First-principles data

CdBr$_2$, 2D form, +1% uniaxial strain in its plane, at right angles to a shortest lattice vector by MACE-MPA-0+D3(BJ) (machine-learned potential) → softest optical mode frequency at q = 0 (negative if unstable) 63.04 cm⁻¹
Cd$_4$Se$_2$STe (I-42m) by PET-OMat-S (machine-learned potential) → bulk modulus B 44 GPa
AgNCO (P21/m), at 1.5 GPa by r2SCAN+D3(BJ) → mean atomic volume 13.4 Å³/atom; vs experiment: AgNCO (P21/m) at ambient pressure: volume 14.89 Å³/atom (diffraction)
L12 Fe3Ga (Pm-3m) by DFT (PBEsol) → mean atomic volume 11.7 Å³/atom; vs experiment: volume 12.45 Å³/atom (diffraction)
YCoZn4 (F-43m), at 7.5 GPa by DFT (r2SCAN) → average electron effective mass 0.72 m_e
CoW$_4$Nb$_5$ (P4/mmm), -3% biaxial strain in the (100) plane by DFT (r2SCAN) (remark: not the ground state; doubtful) → N(E) within ~0.2 eV of E$_F$ 0.701 states/eV per atom, strain energy 35.64 meV per atom, mean biaxial stress (tension positive) -11.79 GPa
HfZnCuLiS$_4$ (P222), -1% uniaxial strain along [010] by AM05 → computed minimum direct band gap 1.474 eV
Ni$_2$IrV$_2$Si$_4$ (P3m1), -1% uniaxial strain along [0001] by rMS-RPBEl → net magnetic moment μ 0.19 μ_B/atom
delta′-Ti$_2$N (I4$_1$/amd), +2.4% uniaxial strain along [001] by PET-MAD-S 1.6 (machine-learned potential) → mean atomic volume 12.7 Å³/atom; vs experiment: unstrained Ti2N (I41/amd): volume 12.58 Å³/atom (diffraction)
InAlS2 (Pnma) by DFT-LDA (remark: doubtful: it includes the strain energy of another functional's geometry) → total-energy difference E − E_I4/mcm 126.1 meV per atom
MgSiO$_3$ perovskite by SG4 → θ$_D$^el 1049 K; vs experiment: Debye temperature 1094 K (perovskite, 298 K, from elastic constants, sound velocities)
PdRu$_2$CoGe$_4$ (Pm) by PET-OMat-S (machine-learned potential) → enthalpy of formation -0.29 eV/atom